Ge7Si3 in R3m, +2.4% (11-20) biaxial strain; DFT (PBEsol); atomic volume 22.7 A^3/atom
intermetallic Ru2CuAl in P4mm; HSE06 hybrid DFT; atomic volume 12.9 A^3/atom
Pt3B2 in R-3c; PET-OMAD-S (machine-learned potential); atomic volume 12.1 A^3/atom
K2InCl5 (potassium indium chloride) in C2; AM05; atomic volume 36.4 A^3/atom
CdScSe2 (cadmium scandium selenide) in R-3m; DFT-LDA; atomic volume 21.3 A^3/atom
BeO (beryllium oxide) in P42/mnm; PET-OMat-S+D3(BJ) (machine-learned potential); atomic volume 7.2 A^3/atom [experimental value: volume = 6.97 Å³/atom (diffraction)]
LaSc2F3At6 in Cm; HSE06+D3(BJ); atomic volume 27.3 A^3/atom
intermetallic MgLu2Ag in Fm-3m; AM05; atomic volume 22.9 A^3/atom
Ca6Mg2O (calcium magnesium oxide) in Fm-3m; DFT (PBEsol); atomic volume 28.9 A^3/atom
In2GaAlSb4 in P-4m2; r2SCAN meta-GGA; atomic volume 32.1 A^3/atom
HfPt2S3Se3 in P3m1; vdW-DF; atomic volume 23.4 A^3/atom
Ba2SnO4 in Pbam; r2SCAN meta-GGA; atomic volume 16.9 A^3/atom [experimental value: Ba2SnO4 (I4/mmm): volume = 16.17 Å³/atom (diffraction)]
TiHfTaGe6 (titanium hafnium tantalum germanide) in P2; DFT (PBEsol); atomic volume 16.1 A^3/atom
D022 VAl3, uniaxial strain ∥ [100]: +0.8%; TM; atomic volume 14.4 A^3/atom
Cd3In2GaSb3S3 in Cm; r2SCAN meta-GGA; atomic volume 29.3 A^3/atom
Ba2PbSrO4 (barium lead strontium oxide) in P4/mmm; r2SCAN+rVV10; atomic volume 19.1 A^3/atom
wurtzite GaSb in P63mc; r2SCAN meta-GGA; atomic volume 28.8 A^3/atom
ilmenite-type LiNbO3 in R-3; optB88-vdW; atomic volume 11.3 A^3/atom [experimental value: volume = 11.26 Å³/atom (diffraction)]
SnGe4 (tin germanide) in R3m, uniaxial strain ∥ [0001]: -1.6%; DFT (PBEsol); atomic volume 24.9 A^3/atom
MgZn2Se3 (magnesium zinc selenide) in Cmc21; r2SCAN meta-GGA; atomic volume 23.9 A^3/atom
TiSiC2 in P-4m2, 3 GPa; DFT-LDA; atomic volume 11.2 A^3/atom
A15 Nb3Ge in Pm-3n, +1.5% uniaxial strain along [001]; r2SCAN meta-GGA; atomic volume 17.1 A^3/atom [experimental value: unstrained Nb3Ge (Pm-3n): volume = 17.25 Å³/atom (diffraction)]
SrCa5Se6 (strontium calcium selenide) in C2/m; PET-OMat-S+D3(BJ) (machine-learned potential); atomic volume 26.2 A^3/atom
Ca2CuNiGe2 (calcium copper nickel germanide) in P-4m2; DFT (PBEsol); atomic volume 19.0 A^3/atom
beta-PbO2 in P42/mnm, +0.5% (110) biaxial strain; r2SCAN+SOC; atomic volume 14.2 A^3/atom [experimental value: unstrained PbO2 (P42/mnm): volume = 13.88 Å³/atom (diffraction)]
GeSi2C2Sn in I-4m2; HISS; atomic volume 15.1 A^3/atom
Ti3S2Se4 in P3m1, -0.5% (0001) biaxial strain; rVV10; atomic volume 21.4 A^3/atom
Cd2GeSiN4 in I-4; r2SCAN meta-GGA; atomic volume 12.4 A^3/atom
Li2Be2PBi in P4mm; HSE06 hybrid DFT; atomic volume 15.9 A^3/atom
TaTiSi4 in C2/m; HSE06 hybrid DFT; atomic volume 14.3 A^3/atom
Ba2Ca2SiGeS8 in Pm; DFT (PBEsol); atomic volume 24.3 A^3/atom
ZnSiO3 ilmenite; DFT-LDA; atomic volume 8.7 A^3/atom [experimental value: ZnSiO3 (C2/c): volume = 11.05 Å³/atom (diffraction)]